DFT results

* LiMg2InSb4 [Pc], (010) surface: r2SCAN IP 4.71 eV
* CsK2Sb [Fm-3m], (111) surface: r2SCAN+rVV10 IP 1.96 eV; vs experiment: CsK2Sb (Fm-3m): ionisation energy 1.93 eV (film, photoemission spectral response)
* orthorhombic In₄Se₃ [Pnnm], (100)-oriented surface: r2SCAN IP 5.14 eV
* rhombohedral (SOF₃)(BF₄) [R3m], (112̄0)-oriented surface: r2SCAN+rVV10 IP 8.92 eV
* tetragonal CdGa₆As₄Se₄ [P4̄2m], (001)-oriented surface: r2SCAN+rVV10 IP 4.92 eV
* half-Heusler TiCoSb, (110)-oriented surface, ISPIN = 1: r2SCAN IP 4.42 eV
* orthorhombic TiSnO₄ [Pnc2], (110)-oriented surface: r2SCAN IP 8.22 eV
* orthorhombic ScSbTe₃ [Fddd], (001)-oriented surface: r2SCAN IP 4.69 eV
* Na4AuBi [I41/amd], (112) surface: r2SCAN IP 3.20 eV
* tetragonal scheelite BiVO₄ [I4₁/a], (101)-oriented surface: r2SCAN IP 6.29 eV
* tetragonal Be₂TeSe [I4̄2d], (102)-oriented surface: r2SCAN IP 5.83 eV
* Be2MoO4 [Pnma], (011) surface: r2SCAN IP 4.66 eV
* hexagonal Pb₆SiO₈ [P6₃mc], (101̄0)-oriented surface: r2SCAN IP 5.14 eV
* antifluorite Li2Te [Fm-3m], (111) surface: r2SCAN IP 4.72 eV
* Cu2CdGeSe2S2 [C2], (100) surface: r2SCAN IP 5.03 eV
* AgZnF5 [C2/c], (100) surface: r2SCAN IP 8.70 eV
* triclinic (NO₂)W₂F₁₃ [P1̄], (011)-oriented surface: r2SCAN+rVV10 IP 8.83 eV
* rhombohedral Cs₂BaW₂O₈ [R3̄m], (0001)-oriented surface: r2SCAN IP 5.34 eV
* Y2CS [P63/mmc], (10-10) surface: r2SCAN IP 4.12 eV
* orthorhombic InSb₃O₆ [Pbca], (100)-oriented surface: r2SCAN+rVV10 IP 6.10 eV
* orthorhombic CsKPdP₂ [Cmcm], (110)-oriented surface: r2SCAN+rVV10 IP 1.93 eV
* monoclinic GaAlS₃ [Cc], (010)-oriented surface: r2SCAN IP 6.35 eV
* monoclinic PdSiSe₃ [C2/m], (001)-oriented surface: r2SCAN+rVV10 IP 5.88 eV
* monoclinic Tl₂Sb₂O(AsO₄)₂ [P2₁/c], (010)-oriented surface: r2SCAN IP 5.97 eV